C10H14N4O3 (space group P-1), at 2 GPa; r²SCAN+D3(BJ); electron effective mass: 1.49 m₀
Br1 C2 Cs1 N2 Pd1 (space group I4/mmm, no. 139), pressure: 4 GPa; GGA-PBEsol; cell volume per atom: 21 A^3/atom
Sr2AuP (space group R3m), on the lattice of Ba2AuP; HSE; bulk modulus B: 14 GPa
lanthanum tin tantalum oxide (LaSn2TaO6) (space group R-3, no. 148); LAK; reciprocal of the direction-averaged inverse hole effective mass: 0.716 m₀
yttrium ruthenium boride (YRu3B2) (space group P6/mmm, no. 191); HSE; calculated VBM–CBM gap: 0.0 eV; vs experiment: band gap 0 eV (a metal, no gap)
Ge1 Sb2 Zr6 (space group P-62m, no. 189), 50% unlike-species pairs, P-62m ordering; HSE; calculated VBM–CBM gap: 0.0 eV
Y-Pd-Al compound Y4PdAl3 (space group Pmm2, no. 25); BEEF-vdW; cell volume per atom: 24 A^3/atom
La-Au compound LaAu5 (space group P6/mmm, no. 191); HSE; formation energy: -0.5 eV per atom
calcium magnesium germanide (CaMgGe) (space group P-62m, no. 189); SOGGA11; cell volume per atom: 25 A^3/atom
ordered ZnSe0.2Te0.8 (space group Cm, no. 8), uniaxial [001] strain of +3%, laterally clamped; GGA-PBEsol; electron effective mass: 0.08 m₀
BaBi2Al2O7 (space group R32), -1% uniaxial strain along [0001]; SevenNet-0 (machine-learned potential); cell volume per atom: 18 A^3/atom
Hf-Rh compound HfRh (space group Pmma, no. 51); r²SCAN; DOS near EF (about ±0.4 eV): 0.752 states/eV per atom